Calculated properties

[DFT-LDA] Y2Sc2InN5 (space group C2/m), (100) surface, 4.7 Å film: calculated bandgap = 0.0 eV
[r2SCAN+D4] Sb2Te3 (space group R-3m, #166), nanosheet, 1 layer thick: electron affinity (EA) = 4.1 eV
[MACE-MPA-0 (machine-learned potential)] CoPt2Ni (space group Pmmm), (110) surface, 6.5 Å film: surface formation energy = 1.7 J m⁻²
[DFT (PBE)] CoCu2 (space group P-3m1, #164): lowest q = 0 optical phonon frequency ν_opt (minus sign if imaginary) = 97.54 cm⁻¹
[DFT (PBE)] ZrMoN2 (space group P-6m2, #187), (11-20) slab, 7.5 Å thin film: calculated bandgap = 0.0 eV
[PBE+D3(BJ)] GeAsSe (space group Pnna, #52), nanosheet, 2-layer: electron affinity (EA) = 3.9 eV
[DFT (PBEsol)] Tl2O, nanosheet: calculated largest energy gap near the Fermi level = 0.777 eV, calculated HOMO-LUMO gap = 0.777 eV
[DFT (PBE)] TaNbC2 (space group P-3m1, #164), Mo_Nb, substitution level 1/8: unit-cell edge length a = 3.703 Å, lattice parameter c = 8.848 Å, doped-site bond distance d_avg, averaged over the 5 nearest neighbours = 2.147 Å, volumetric strain based on volume per atom = -0.519 %
[DFT (PBE)] Al2AsSb (space group R3m), (11-20) surface, 6.3 Å film: surface formation energy = 0.6 J m⁻²
[PET-OMat-S (machine-learned potential)] Ag2CoSn (space group P4/nmm, #129), (100) slab, 4.1 Å thin film: surface formation energy = 0.8 J m⁻²
[HSE06@PBE] MoSSe (space group C2/m, #12): calculated bandgap = 1.2 eV [observed: MoSSe (P3m1): optical gap = 1.78 eV (film, 1 layer, 0 K, photoluminescence of the neutral exciton)]
[SevenNet-l3i5 (machine-learned potential)] Sc3Al2N5 (space group C2/m, #12), V_Sc[0] (site 1 of 2), relative to the pure elements, supercell of 30 atoms: formation energy E_f = 7.5 eV
[r2SCAN meta-GGA] InGaSb2 (space group P3m1, #156), (11-20) slab, 4.5 Å thin film: electron affinity (EA) = 3.7 eV
[PBE+D3(BJ)] CdCl2 (space group P-4m2, #115), nanosheet, 2-layer: electron effective mass m* = 0.46 m₀
[DFT (PBE)] Na2MnCl4 (space group Pbam), (010) surface, 6.0 Å film: net magnetic moment μ = 0.7 μB/atom
[revPBE+D3(BJ)] InC (space group P63/mmc), (0001) surface, 12.5 Å film: electronic density of states near the Fermi level (within about 0.2 eV) = 0.349 states/eV per atom
[PW91] Si2GeC (space group P-4m2, #115) (remark: doubtful: the cell and its end members may not have kept one structure): mixing energy relative to SiGe and SiC in the F-43m structure = 428.8 meV atom⁻¹
[HSE06@PBE] Si3N4, (0001)-oriented film, thickness ~7 Å, As replacing the outermost N atoms: ionization potential (IP) = 5.8 eV
[PBE+D3(BJ)] Li2Mg (space group Cmcm, #63), (100) slab, 9.8 Å thin film: electronic density of states near the Fermi level (within about 0.2 eV) = 0.497 states/eV per atom
[DFT (PBEsol)] Ta3GeSi5 (space group C2, #5): unit-cell edge length a = 4.791 Å, lattice parameter b = 8.311 Å, lattice parameter c = 6.585 Å, density = 9.575 g cm⁻³, ⟨dNN⟩ = 2.565 Å, β (conventional cell) = 90.09 degrees
[DFT-LDA] Sn, (111)-oriented film, thickness ~8 Å, Sb replacing the outermost Sn atoms: electronic density of states near the Fermi level (within about 0.2 eV) = 0.661 states/eV per atom
[DFT (PBEsol)] FeCoNi2 (space group Pmmm, #47), (110) slab, 8.0 Å thin film: surface formation energy = 1.6 J m⁻²
[HSE06@PBE] hexagonal Li3P, (11-20) slab, 6.3 Å thin film: calculated direct band gap = 1.640 eV
[vdW-DF-cx] RuNiAl2 (space group P4/mmm, #123), (110) slab, 6.4 Å thin film: work function φ = 4.7 eV
[PBE+D3(BJ)] Hf4ZrS10 (space group C2/m) (remark: without LO-TO splitting): highest phonon wavenumber at q = 0 (without LO–TO splitting) = 334 cm⁻¹
[DFT (PBEsol)] Ta3SiGe5 (space group C2, #5): average distance from Si to its 14 nearest neighbors = 2.914 Å, average distance from Ge to its 14 nearest neighbors = 2.921 Å
[DFT (PBEsol)] NaNO2 (space group Imm2), Zr substituting for Na, 1 in 8: total spin moment per cell = 2.994 Bohr magnetons, maximum site-projected spin moment = 0.380 Bohr magnetons
[rev-vdW-DF2] Zr2SiGe (space group P21/m), (010) surface, 7.7 Å film: work function φ = 3.8 eV
[DFT (PBEsol)] K2HgO2 (space group I4/mmm, #139), (100) slab, 3.9 Å thin film: ionization potential (IP) = 2.8 eV
[SevenNet-0+D3(BJ) (machine-learned potential)] Rb4AlGa3O8 (space group P-4m2, #115): cell volume per atom = 18 Å³/atom
[MACE-MPA-0 (machine-learned potential)] Fe3CoPtNi (space group Amm2, #38): heat of formation = -0.1 eV/atom
[DFT (PBEsol)] SiGe (space group C2/m, #12): heat of formation = 0.0 eV/atom